First-principles data

ZnSnN2 [Pmc21, No. 26] was studied in HSE06 hybrid DFT, where its net magnetization equals 0.00 Bohr magnetons per atom. Within r2SCAN meta-GGA, Li2Pd3As2O12 [P-1] is found to have a theoretical density of 5.29 g/cm³, a signed distance to the hull of all other phases (positive above) of 25 meV atom⁻¹ and an atomisation energy per atom of 4.00 eV/atom. Within r2SCAN meta-GGA, CsCoTaTe4 [I-4, No. 82] is found to have a calculated band gap Eg of 0.71 eV. Within r2SCAN meta-GGA, Ni3Ga2Se2 [R-3m] is found to have a heat of formation of -0.27 eV/atom. KPt2S3 [R-3m] was studied in HSE06 hybrid DFT, where its calculated lowest direct bandgap equals 2.08 eV. MoF3 [Pm-3m, No. 221] was studied in HSE06 hybrid DFT, where its volume equals 17.0 Å^3/atom. In the lab, it shows a volume of 14.81 Å³/atom (diffraction). Within r2SCAN+U, kanonaite (MnAlSiO5) is found to have a volume of 11.5 Å^3/atom. La2GaAlO6 [C2/m] was studied in r2SCAN meta-GGA, where its optical dielectric constant calculated with r2SCAN equals 4.49. Within HSE06 hybrid DFT, LuAgTe2 [R-3m, No. 166] is found to have a calculated lowest direct bandgap of 2.53 eV. YbUO4 [P4/mbm, No. 127] was studied in r2SCAN meta-GGA, where its volume equals 12.5 Å^3/atom. KCoO2 [I-42d, No. 122] (element: Co) was studied in PBEsol+U+V, where its average U value from linear response theory equals 7.10 eV, its metal–ligand Hubbard ⟨V⟩ (LR) equals 1.59 eV and its d-state share of the valence band edge calculated with PBEsol+U+V equals 18 %. SrAs [P-62m, No. 189] was studied in HSEsol, where its calculated lowest direct bandgap equals 1.51 eV, its theoretical density equals 4.50 g/cm³ and its signed distance to the hull of all other phases (positive above) equals -31 meV atom⁻¹.